DFT results

Within PBEsol, radium yttrium indium oxide (Ra2YInO5) in Ima2 is found to have a net magnetic moment of 0.00 μB per atom.

Within r²SCAN+U, HgCr2O4 (mercury chromite) in Fd-3m is found to have a largest atomic moment of 2.50 μB, a magnetisation of 0.85 T and a lead of parallel spins over the best other order of 4 meV per magnetic atom. When it is measured, the ordered moment is 1.74 μB (for Cr, assuming a single magnetic phase, at a low temperature, by neutron diffraction, on a polycrystal).

Within r²SCAN+rVV10, Li2MgSnSe4 in Pmn21 is found to have a net magnetic moment of 0.00 μB per atom.

Within r2SCAN, intermetallic Pt2Be in I4/mmm is found to have a density of 17.44 g/cm³, a cohesive energy of 5.64 eV/atom and a states at Fermi level of 0.33 per eV per atom.

Within r2SCAN, tetragonal copper(I) tetraiodomercurate(II) is found to have a formation energy of -0.28 eV per atom.

intermetallic PtHg4 in Im-3m was studied in r2SCAN, where its formation energy equals -0.15 eV per atom. In experiments on it, the formation enthalpy is -82 kJ/mol, or -0.17 eV/atom (quoted).

hexagonal MnNiGa in P63/mmc was studied in PBE, where its volume equals 12.8 Å³ per atom.

BrF2Rb in I4/mcm was studied in HSE06, where its calculated least direct gap equals 4.39 eV.

intermetallic Ce2OsIr3 in P6_3/mmc was studied in PBE, where its formation energy equals -0.61 eV per atom.

Within r2SCAN, Cu2F5H4N in Cc is found to have a calculated band gap of 1.22 eV.

Within r2SCAN, intermetallic U4PdGa12 in Im-3m is found to have a net magnetic moment of 0.00 μB per atom.

thallium technetium oxide (TlTcO3) in Fd-3m was studied in PBEsol, where its density equals 8.48 g/cm³ and its states at Fermi level equals 0.64 per eV per atom.